Calculated properties

With AM05, we obtain for CuPSSi (space group R3m, rhombohedral) (remark: doubtful: it includes the strain energy of another functional's geometry) a formation energy from the elements of -0.3 eV atom⁻¹.
With PET-MAD-S 1.6 (machine-learned potential), we obtain for BPdPt2 (space group Imma, orthorhombic) a mean atomic volume of 14 Å3/atom.
With LDA, we obtain for Hf2VCN2 (space group Cm) a computed electronic band gap of 0.0 eV.
Calculations on Cs2PdPt2Se4 (space group Fmmm, orthorhombic) with MACE-MPA-0 (machine-learned potential) yield a formation energy from the elements of -0.8 eV atom⁻¹.
With r2SCAN, we obtain for half-Heusler HfNiPb a computed minimum direct band gap of 1.441 eV.
With PBEsol, we obtain for FeScF6 (space group R-3) (on the lattice of FeAuF6) (remark: without LO-TO splitting) an ω_max(Γ) of 627 cm^-1.
As measured, BaHfN2 (P4/nmm) has a smallest direct gap of 2.18 eV (298 K, diffuse reflectance). With HSE06, we obtain for BaHfN2 (space group P4/nmm, tetragonal) (remark: doubtful: the pseudopotential, basis or grid may have caused an error) a computed minimum direct band gap of 2.025 eV.
Calculations on MoPt2Au2 (space group P-3m1) (-1% uniaxial strain along [1-100]) with r2SCAN (remark: without LO-TO splitting) yield an ω_max(Γ) of 231 cm^-1.
With rSCAN, we obtain for CaSnSr2Te4 (space group P2/m, monoclinic) (remark: doubtful: it includes the strain energy of another functional's geometry) a formation energy from the elements of -1.5 eV atom⁻¹.
Calculations on InTi2 (space group Cmcm, orthorhombic) ((001) plane strained biaxially by -0.75%) with r2SCAN yield a density of states within about 0.2 eV of the Fermi energy of 0.833 states/eV per atom, a strain energy per atom of 1.635 meV per atom and an average in-plane stress (σxx + σyy)/2 (tensile > 0) of -1.989 GPa.
With PBEsol, we obtain for BeNNa (space group P63/mmc, hexagonal) a B0 of 102 GPa.
Calculations on NbNiPt (space group C2/c, monoclinic) with r2SCAN yield a smallest first-neighbour distance of platinum of 2.706 Å and a maximum distance from Pt to its first-shell neighbors of 2.765 Å.
With HSE06, we obtain for Ga2PtRhTi2 (space group P-6m2, hexagonal) (+2.4% biaxial (0001) strain at constant perpendicular cell length) a lowest optical phonon frequency at Γ (imaginary shown as negative) of 60.59 cm^-1.
In experiments on BaSi2 (Pnma), the formation enthalpy is -140 kJ/mol, or -0.484 eV/atom (powder, Knudsen effusion vapour pressures). Calculations on barium disilicide (space group P4332, cubic) with PBEsol yield a formation energy from the elements of -0.4 eV atom⁻¹.
Calculations on Hg2MgTe3 (space group Imm2, orthorhombic) with PET-OMat-S (machine-learned potential) yield a B0 of 32 GPa.
Calculations on LiMgO4V (space group Cmcm, orthorhombic) (under 2.5 GPa pressure) with HSE06 yield a lowest optical phonon frequency at Γ (imaginary shown as negative) of 117.0 cm^-1.
Calculations on Cu4InSn (space group F-43m, cubic) with HSE06 yield a density of states within about 0.2 eV of the Fermi energy of 0.201 states/eV per atom.
With PBEsol, we obtain for Lu3Y2GaN6 (space group P-6m2) (remark: without LO-TO splitting) an ω_max(Γ) of 736 cm^-1.
With PET-OMat-S (machine-learned potential), we obtain for Ir4LaSr (space group F-43m, cubic) a mean atomic volume of 19 Å3/atom.
Calculations on Ge5SSe3Te (space group R3m, rhombohedral) ((0001) plane strained biaxially by -0.5%) with PBEsol (remark: doubtful: it relaxed to a cell whose proportions differ from the given one's by over 8%) yield a strain energy per atom of 0.387 meV per atom and an average in-plane stress (σxx + σyy)/2 (tensile > 0) of -0.563 GPa.
Calculations on Mg4Mn3RuAl4 (space group Immm) with MACE-MPA-0 (machine-learned potential) yield a transverse wave speed cT in a polycrystalline solid of 3.621 km s⁻¹ and a θD^el of 448.8 K.
Calculations on GeS2Zn (space group P3m1, trigonal) with r2SCAN+rVV10 yield a mean atomic volume of 20 Å3/atom.
With r2SCAN+SOC, we obtain for YZrCu2In2 (space group P-6m2) a mean atomic volume of 20 Å3/atom.
Calculations on AgGaHfPd (space group F-43m, cubic) with PET-OMat-S (machine-learned potential) (remark: without LO-TO splitting) yield an ω_max(Γ) of 139 cm^-1.